First-principles data

Crystal & Space group & Case & experiment & Functional & Remark & Result \\
\hline
Hf1 N2 Ta1 & I4$_{1}$/amd & - & - & AM05 & - & electronic DOS in a window of about ±0.2 eV centered on the Fermi energy 0.382 states/eV per atom \\
chalcopyrite-ordered InGaAs$_{2}$ & - & - & - & PET-OMat-S (machine-learned potential) & - & V/N 26.6 Å3/atom \\
Al3 Sc4 & P6/mmm & - & - & DFT (PBEsol) & - & electrical resistivity at 300 K 52.3 μΩ-cm \\
C1 Sb1 Zr6 & R$\bar{3}$ & - & - & hybrid DFT (HSE06) & - & elastic constant C$_{33}$ 208.5 GPa; elastic constant C$_{44}$ 59.10 GPa; VRH Poisson's ratio 0.275; polycrystalline longitudinal sound velocity 5.420 km s⁻¹; polycrystalline shear wave velocity 3.020 km s⁻¹; elastic Debye temperature θ$_{D}$ 363.7 K \\
GeSi5C2 & Pmm2 & +3.6% uniaxial strain along [100], other dimensions held & - & GFN1-xTB (tight binding) & - & computed smallest valence-to-conduction band gap at the same k-point 0.590 eV \\
Y2SH4 & R-3m & - & - & DFT (PBEsol) & - & V/N 11.5 Å3/atom \\
Ga2Ge & C2/m & - & - & DFT (PBEsol) & without LO-TO splitting & highest Γ-point phonon frequency 135 cm⁻¹ \\
C6 Ge1 Si3 & Cm & - & - & DFT (PBEsol) & - & elastic Debye temperature θ$_{D}$ 984.1 K \\
As1 Cd2 Cl1 & I$\bar{4}$2d & - & - & hybrid DFT (HSE06) & - & computed bandgap 1.38 eV \\
RbNaCa2P2 & P4mm & - & - & DFT (r2SCAN) & - & V/N 30.8 Å3/atom \\
palladium & - & (110) in-plane biaxial strain of -0.8% & - & PET-OMat-S (machine-learned potential) & - & strain energy 1.343 meV atom⁻¹; average in-plane stress (tensile positive) -1.738 GPa \\
ScHfP2 & I41/amd & - & - & r²SCAN+SOC & - & formation energy from the elements -1.58 eV per atom \\
Cd1 O4 Sn3 & Amm2 & (001) in-plane biaxial strain of +1% & - & HSE06+D3(BJ) & doubtful & computed bandgap 0.70 eV \\
mercury(II) selenide & P4$_{2}$/mnm & - & HgSe (F-43m): formation enthalpy = -59.5 kJ/mol (298 K) & hybrid DFT (HSE06) & doubtful: it includes the strain energy of another functional's geometry & formation energy from the elements -0.27 eV per atom \\
Al1 In1 S2 & C2/c & - & - & DFT (PBEsol) & - & hole conductivity effective mass (directional harmonic mean) 0.506 m₀; VRH shear modulus G 11.13 GPa; Hill-averaged Young's modulus 28.85 GPa; VRH Poisson's ratio 0.296; polycrystalline longitudinal sound velocity 3.234 km s⁻¹ \\
Sn8SSe3Te4 & R-3m & on the lattice of Pb8SSe3Te4 & - & HSE12s+SOC & doubtful: the gap is so narrow that the bands may be crossed or inverted & computed bandgap 0.04 eV \\
Al6 Co4 Nb1 Ta1 & I4/mmm & - & - & HISS & - & V/N 12.7 Å3/atom \\
Sc2TiZn & P4/mmm & - & - & DFT-LDA & - & electronic DOS in a window of about ±0.2 eV centered on the Fermi energy 1.128 states/eV per atom; average Fermi velocity 1.961 10⁵ m/s \\
Fe1 Nb5 & Cmmm & - & - & HISS & - & electronic DOS in a window of about ±0.2 eV centered on the Fermi energy 0.571 states/eV per atom \\
zinc-blende CdSe & F-43m & -3% biaxial strain in the (110) plane & unstrained CdSe (zincblende, F-43m): zone-centre TO phonon = 169 cm⁻¹ (300 K) & B3PW91 & without LO-TO splitting & highest Γ-point phonon frequency 172 cm⁻¹ \\
Mg5ZnO6 & P-3m1 & +2.25% biaxial strain in the (0001) plane, other dimensions held & - & DFT (r2SCAN) & - & strain energy 11.85 meV atom⁻¹; average in-plane stress (tensile positive) 8.995 GPa \\
MoHf2C3 & P3m1 & - & - & WC & - & formation energy from the elements -0.03 eV per atom \\
Cd1 S3 Te1 Zn3 & P3m1 & - & - & DFT (PBEsol) & without LO-TO splitting & highest Γ-point phonon frequency 323 cm⁻¹ \\
aluminium diboride & P6/mmm & -1% strain applied along the [0001] axis & unstrained AlB2 (hexagonal AlB2-type, P6/mmm): highest zone-centre phonon = 980 cm⁻¹ (Raman scattering) & HISS & without LO-TO splitting & highest Γ-point phonon frequency 1042 cm⁻¹ \\
Au2 B1 & Pnnm & - & - & AM05 & doubtful: it includes the strain energy of another functional's geometry & formation energy from the elements 0.49 eV per atom \\
Bi1 La1 Mg2 O6 & R$\bar{3}$ & - & - & DFT (PBEsol) & - & elastic constant C$_{13}$ 75.01 GPa; elastic constant C$_{33}$ 206.1 GPa; elastic constant C$_{44}$ 61.87 GPa; VRH Poisson's ratio 0.280; polycrystalline longitudinal sound velocity 5.972 km s⁻¹; polycrystalline shear wave velocity 3.303 km s⁻¹ \\
Co2 Fe2 Mn1 Sc1 & Imm2 & - & - & r²SCAN+rVV10 & - & electronic DOS in a window of about ±0.4 eV centered on the Fermi energy 0.434 states/eV per atom; spin polarization P close to the Fermi level -42.50 %; largest atomic spin magnetic moment 3.788 μB; ΔE$_{mix}$ vs. F$\bar{4}$3m ScMnFe$_{4}$ and F$\bar{4}$3m ScMnCo$_{4}$ -90.09 meV atom⁻¹ \\
Cs1 Rb1 Sc2 Se4 & P$\bar{6}$m2 & fixed RbCsSc$_{2}$S$_{4}$ cell & - & evGW@r²SCAN & - & computed smallest valence-to-conduction band gap at the same k-point 4.021 eV \\
Sn3InO & Pm-3m & -2% biaxial strain in the (001) plane & - & DFT (PBEsol) & - & electronic DOS in a window of about ±0.2 eV centered on the Fermi energy 0.412 states/eV per atom; average in-plane stress (tensile positive) -2.625 GPa \\
CaMgZn2Al & I-4m2 & +0.75% biaxial strain in the (001) plane & - & DFT (PBEsol) & without LO-TO splitting & highest Γ-point phonon frequency 271 cm⁻¹ \\
Al1 In1 P2 & P3m1 & - & Al0.5In0.5P (alloy, F-43m): smallest direct gap = 2.69 eV (film, 5 K) & hybrid DFT (HSE06) & - & computed bandgap 2.20 eV \\
Ba1 O6 Ti1 W1 & P312 & - & - & hybrid DFT (HSE06) & - & bulk modulus B$_{0}$ 99 GPa \\